Ga$_2$AlSb$_3$ (P3m1) | DSH | computed direct band gap 0.913 eV
PtSBr$_2$ (P2$_1$/m), (100) plane strained biaxially by +1% | hybrid DFT (HSE06) | computed direct band gap 2.178 eV
NaLi$_2$N (I-4m2) | CAM-B3LYP | computed direct band gap 3.812 eV
Cs2TlVSe4 (I-42m), -1.5% uniaxial strain along [110] | DFT (LDA) | computed direct band gap 1.595 eV
Cu2CdSnTe4 (I-42m) | hybrid DFT (HSE06) | computed direct band gap 0.740 eV
GaAl$_3$N$_4$ (P3m1), uniaxial [0001] strain of +0.75% | DSH | computed direct band gap 5.283 eV [experimental value: Al0.75Ga0.25N (alloy, wurtzite, P63mc): band gap = 5.25 eV (film, 300 K, deep-UV photoluminescence)]
CdZn$_3$Se$_4$ (R3m), (11-20) plane strained biaxially by -1.2% | hybrid DFT (HSE06) | computed direct band gap 1.880 eV | strain energy 2.378 meV per atom | average in-plane stress (tensile positive) -1.299 GPa [experimental value: CdZn3Se4 (alloy, F-43m): band gap = 2.46 eV (film, 15 K, photoluminescence)]
zinc-blende BeSe, (110) plane strained biaxially by +1.6% | hybrid DFT (HSE06) | computed direct band gap 5.037 eV [experimental value: unstrained BeSe (zincblende, F-43m): smallest direct gap = 5.5 eV (direct gap at zone centre)]
NaLiMgSe2 (P3m1), on the lattice of NaLiMgS2 | LDA+SOC | computed direct band gap 2.241 eV
CaZnOTe (P63mc) | GW (G₀W₀@r²SCAN) | computed direct band gap 2.880 eV
LaHfTaO$_6$ (P4$_2$nm) | DD-r²SCANH | computed direct band gap 5.693 eV
Sr$_4$Sb$_2$O (I4mm), uniaxial [001] strain of +1% | hybrid DFT (HSE06) | computed direct band gap 1.666 eV
RbBe$_4$As$_3$ (P4/mmm) | PBEsol+SOC | computed direct band gap 0.675 eV
Al$_4$N$_3$P (Cm), [010]–[100] shear strain: +1.5% | DD-RSH-CAM | computed direct band gap 1.589 eV
Li3PS4 (I-42m) | TM | computed direct band gap 3.035 eV
rock-salt CsF (Fm-3m), (001) plane strained biaxially by +2.25% | vdW-DF2 | computed direct band gap 5.167 eV
BaSF (C2/m) | HSEsol+SOC | computed direct band gap 3.619 eV [experimental value: band gap = 2.7 eV (optical reflectance)]
InAlB$_2$P$_4$ (Pmm2) | PBEsol+D3 | computed direct band gap 0.400 eV
LuCdPO (R-3m), with the lattice vectors of LuZnPO | PBEsol+D3(BJ) | computed direct band gap 0.493 eV
GaAl2NP2 (Imm2) | r²SCAN0 | computed direct band gap 2.350 eV
Ag3CuS2 (R-3m) | LC-ωPBE | computed direct band gap 7.181 eV [experimental value: Ag3CuS2 (jalpaite, I41/amd): band gap = 1.05 eV (298 K, direct)]
Li$_3$NbO$_4$ (I4/mmm), (110) plane strained biaxially by +1.5% | B3PW91 | computed direct band gap 2.996 eV | strain energy 2.410 meV per atom | average in-plane stress (tensile positive) 3.309 GPa
NaYSeTe (R3m), with the lattice vectors of NaBiSeTe | vdW-DF-C09 | computed direct band gap 2.299 eV
In$_2$Al$_2$As$_3$Sb (R3m) | r²SCANh | computed direct band gap 0.399 eV
Bi$_4$As$_2$Se$_3$ (P-3m1) | B3LYP | computed direct band gap 1.212 eV
RbK5P2 (P3m1), -1.5% biaxial strain in the (0001) plane | hybrid DFT (HSE06) | computed direct band gap 0.894 eV | strain energy 2.007 meV per atom | average in-plane stress (tensile positive) -0.612 GPa
NH$_4$Br (Imm2) | DFT (PBEsol) (remark: doubtful: it relaxed to a cell whose proportions differ from the given one's by over 8%) | computed direct band gap 4.420 eV
CaGaH$_5$ (P2$_1$), (001) plane strained biaxially by +2% | BLYP+D3(BJ) | computed direct band gap 3.164 eV
In$_4$PBi$_2$Sb (P-4m2) | M11 (remark: doubtful: the run may have ended in a false, metastable or unconverged electronic or spin state) | computed direct band gap 1.512 eV
B4 MgSe, uniaxial [1-100] strain of +1.5% | MGGAC | computed direct band gap 4.264 eV [experimental value: unstrained MgSe (zinc blende, F-43m): band gap = 4.05 eV (300 K)]
NaScSSe (P3m1) | DFT (PBEsol) | computed direct band gap 2.121 eV
ScInN$_2$ (R3m), (0001) plane strained biaxially by -0.5% | DD-RSH-CAM | computed direct band gap 2.412 eV